Simulation summary

formula & space group & theory & result & experiment \\
\hline
platinum dibismuthide (PtBi$_2$) & P31m, trigonal & r2SCAN+rVV10 & 450 nm reflectance 62 %; 550 nm reflectance 63 %; 633 nm reflectance 63 %; 650 nm reflectance 62 % & - \\
manganese phosphorus trisulfide (MnPS$_3$) & C2/m, monoclinic & r2SCAN+rVV10 & stiffness coefficient c$_{44}$ 7.7 GPa; stiffness coefficient c$_{55}$ 8.0 GPa; stiffness coefficient c$_{66}$ 38.1 GPa; stiffness coefficient c$_{15}$ 1.0 GPa; stiffness coefficient c$_{25}$ -1.2 GPa; stiffness coefficient c$_{35}$ -0.3 GPa & - \\
La$_2$SnGe & P2$_1$/m, monoclinic & r²SCAN & reflection dip wavelength λ$_{dip}$ 480 nm; reflectivity at the dip wavelength 44 % & - \\
botallackite (tribasic copper chloride) & - & r2SCAN+U+rVV10 & volume per atom 10.7 Å3/atom & volume = 10.92 Å³/atom (diffraction) \\
MoFeGe & F-43m & r²SCAN & ratio of bulk modulus to shear modulus 2.06; longitudinal speed of sound 6.49 km s⁻¹; shear-wave speed c$_s$ 3.52 km s⁻¹; average sound speed v$_{avg}$ 3.93 km s⁻¹; T$_{Debye}$ 480 K; minimum lattice thermal conductivity 1.3 W/m·K & - \\
MnPd$_3$In & C2/c, monoclinic & r²SCAN & total magnetic moment per atom 0.00 μB per atom & - \\
CaErAgTe$_3$ & P2$_1$/m, monoclinic & r2SCAN+rVV10 & volume per atom 29.2 Å3/atom & - \\
C3H3F3LiNO3S & P21/c & r2SCAN+rVV10 shifted to the HSE06 gap & index of refraction along b at a wavelength of 589 nm 1.46; n (λ = 589 nm, E nearly ⊥ bc) 1.47; refractive index (589 nm, 4° from c) 1.58 & - \\
TiTa$_2$O$_6$ & P4$_2$/mnm, tetragonal & r2SCAN+U & stiffness coefficient c$_{11}$ 266 GPa; stiffness coefficient c$_{12}$ 186 GPa; stiffness coefficient c$_{13}$ 135 GPa; stiffness coefficient c$_{33}$ 350 GPa; stiffness coefficient c$_{44}$ 76.1 GPa; stiffness coefficient c$_{66}$ 217 GPa & - \\
CuAu-I ordered InGaAs2 & P-4m2 & r2SCAN+rVV10 & shear modulus μ 36.0 GPa; E-modulus 91.5 GPa; negative ratio of transverse to axial strain 0.27; theoretical density 5.50 g/cm^3; bulk modulus −V(∂P/∂V) 66.4 GPa; universal anisotropy index A^U 0.54 & - \\
BaLaNiO$_4$ & I4mm, tetragonal & r2SCAN+U & stiffness coefficient c$_{11}$ 232 GPa; stiffness coefficient c$_{12}$ 71.1 GPa; stiffness coefficient c$_{13}$ 97.4 GPa; stiffness coefficient c$_{33}$ 203 GPa; stiffness coefficient c$_{44}$ 62.6 GPa; stiffness coefficient c$_{66}$ 71.0 GPa & - \\
Cu$_3$Ag & Pmmm, orthorhombic & r²SCAN & DOS(E$_F$) 0.27 per eV per atom & - \\
HfPd12In3 & P4/mmm & r²SCAN & resistivity–mean free path product along the worst axis 30.5 ×10⁻¹⁶ Ω m² & - \\
CdMnInCl$_5$ & C2/c, monoclinic & r2SCAN+U+rVV10 & conduction-band effective mass 2.10 m0 & - \\
silver sulphate (Ag$_2$SO$_4$) & I-42m, tetragonal & r²SCAN & avg. Bader charge (Ag) 0.73 e; avg. Bader charge (S) 4.03 e; avg. Bader charge (O) -1.37 e & - \\
C$_{10}$H$_{10}$N$_2$S$_6$Zn & C2/c, monoclinic & r2SCAN + SOC & SOC-induced valence-band spin splitting 0.00 meV; valence-band spin-splitting strength α$_v$ 0.00 eV Å; conduction band spin-splitting energy 0.00 meV; conduction band spin splitting parameter α$_c$ 0.00 eV Å & - \\